DFT results

In the lab, CuBr (F-43m) shows a bulk modulus of 36.6 GPa (powder, high-pressure neutron diffraction). With DFT-r2SCAN, we obtain for γ-copper(I) bromide a bulk modulus K of 50 GPa. With DFT-r2SCAN, we obtain for CrThSe3 (space group Pnma) a magnetic moment per atom of 0.80 μB per atom. With r2SCAN+D4, we obtain for PSF3 (thiophosphoryl fluoride) (space group P-3m1) a calculated smallest direct gap of 5.56 eV. Calculations on FeCr(BO3)2 (space group R-3) (transition: Curie) with r2SCAN+U fit to orders yield a Weiss temperature θ from a fit to spin-configuration energies of -213 K, a magnon bandwidth from energy mapping of 40 meV and a D_sw (energy-mapping method) of 260 meV Å². As measured, CoO (phase not stated) has a density of 6.45 g/cm³ (cubic). With r2SCAN+U+rVV10, we obtain for wurtzite CoO (space group P63mc) a calculated density of 5.26 g/cm³ and an energy above the convex hull of competing phases of 26 meV per atom. With DFT-HSE06, we obtain for Cs2AgCuO2 (space group P2_1/c) a calculated energy gap of 2.42 eV. Calculations on MgPb5 (space group Cmcm) with DFT-r2SCAN yield a ΔE_f of 0.14 eV atom⁻¹. With r2SCANh, we obtain for GaAl2P3 (space group P-4m2) a magnetic moment per atom of 0.00 μB per atom. Calculations on CsCoMn2O6 (space group C2/m) with r2SCAN+U yield a calculated density of 4.43 g/cm³ and an energy above the convex hull of competing phases of -81 meV per atom. With evGW0, we obtain for tetragonal γ-lithium aluminate a calculated energy gap of 8.62 eV. With DFT-PBE, we obtain for CrIr3 (space group Pm-3m) (no spin) a G of 226 GPa and a modulus of elasticity of 552 GPa. With DFT-r2SCAN, we obtain for NaScS2 (space group Fd-3m) a r2SCAN electronic dielectric constant of 5.58.